DFT results

* AgCuAs2S2 in Pmn21: DFT-PBE unit cell dimension a 3.893 Å, b-axis lattice constant 11.88 Å, lattice parameter c 5.706 Å, density ρ 4.848 g/cm3, mean NN distance 2.329 Å, smallest first-neighbour distance of copper 2.334 Å
* BaSrIrO4 in I4mm: SevenNet-l3i5 (machine-learned potential) E_f -1.89 eV atom⁻¹
* Sc7AlN8 in C2/m: DFT-PBEsol cell volume per atom 10.8 Å3/atom
* GaAlP2 in Cm, Cm configuration, 56% heteroatomic pairs: DFT-r2SCAN E_f -0.62 eV atom⁻¹
* LaPtBi (lanthanum platinum bismuthide) in F-43m, constrained to the LuPtBi lattice: DFT-HSE06 theoretical E_g (direct) 0.813 eV
* Ge2SnSe2Te in Imm2, strained +4.5% in shear between [001] and [100]: DFT-PBE theoretical energy band gap 0.22 eV
* K2TeI6 in Fm-3m: vdW-DF (remark: doubtful: it includes the strain energy of another functional's geometry) E_f -1.13 eV atom⁻¹
* PtNiGeSi in P21/m, [010] axis strained by +3%, remaining dimensions unchanged: AM05 theoretical energy band gap 0.00 eV
* CdCrMnO4 in C2/c: DFT-PBEsol hole eff. mass (directional harmonic avg.) 2.118 mₑ, largest local spin magnetic moment μ_spin 3.535 Bohr magnetons
* SnGe7 in Amm2, +2% uniaxial strain along [100]: DFT-PBE N(E) within ~0.2 eV of E_F 0.045 states/eV per atom
* Ba2SI2 in Ibam: DFT-PBE (remark: without LO-TO splitting) ω_max(Γ) 257 cm⁻¹
* wurtzite gallium nitride: GFN1-xTB (tight binding) second-order elastic constant C44 42.49 GPa, Poisson's ratio (Voigt–Reuss–Hill average) 0.271, empirical Vickers hardness estimate 7.992 GPa, longitudinal acoustic velocity (polycrystalline average) 5.600 km/s, transverse sound velocity v_t of the polycrystalline aggregate 3.141 km/s, θ_D from elastic constants 443.1 K; vs experiment: C44 105 GPa (298 K), Poisson's ratio 0.23 (biaxial strain, survey of literature data, x-ray lattice strain), Vickers hardness 12 GPa (295 K), longitudinal speed of sound 7.799 km/s (single crystal, average of measured single-crystal elastic constants), transverse speed of sound 4.44 km/s (from the single-crystal elastic constants), Debye temperature 600 K (wurtzite)
* Mn4As2P in Cmcm: DFT-PBE cell volume per atom 13.6 Å3/atom
* SrBaRhO4 in I4mm, +1.2% biaxial strain in the (001) plane: DFT-PBEsol strain perpendicular to the (001) plane -0.740 %
* In2GaSe3, sheet: rSCAN electron affinity χ 4.05 eV
* Pb2CGe in R3m: DFT-PBEsol N(E) within ~0.2 eV of E_F 0.405 states/eV per atom, Fermi velocity averaged over the Fermi surface 8.665 10⁵ m/s
* luzonite AlGa3As4 in P-43m: GFN1-xTB (tight binding) Hill shear modulus 24.86 GPa, VRH Young's modulus 63.66 GPa, second-order elastic constant C11 74.91 GPa, second-order elastic constant C12 35.08 GPa, second-order elastic constant C44 28.83 GPa, Poisson's ratio (Voigt–Reuss–Hill average) 0.281
* WSiC2 in I-42d, +2% biaxial strain parallel to (001), zero out-of-plane strain: DFT-r2SCAN N(E) within ~0.2 eV of E_F 0.668 states/eV per atom
* BiSb3Se3Te3, sheet, +2% uniaxial strain in its plane, at right angles to a shortest lattice vector: DFT (LDA) (remark: doubtful) electron affinity χ 5.11 eV
* α-Si3N4 in P31c, -1.5% uniaxial strain along [0001], other dimensions held: GFN1-xTB (tight binding) strain-induced change in total energy 2.701 meV atom⁻¹, uniaxial tensile stress (negative in compression) -5.176 GPa
* MgPbS2 in P-4m2: MACE-MPA-0 (machine-learned potential) cell volume per atom 29.3 Å3/atom
* Eu3Al2As4 in C2/c: PBE+U net magnetic moment μ 2.33 μB per atom
* CaBe3O4 in P-62c: DFT-r2SCAN E_f -2.96 eV atom⁻¹
* CrFeNiZn in P4mm: optB86b-vdW cell volume per atom 12.4 Å3/atom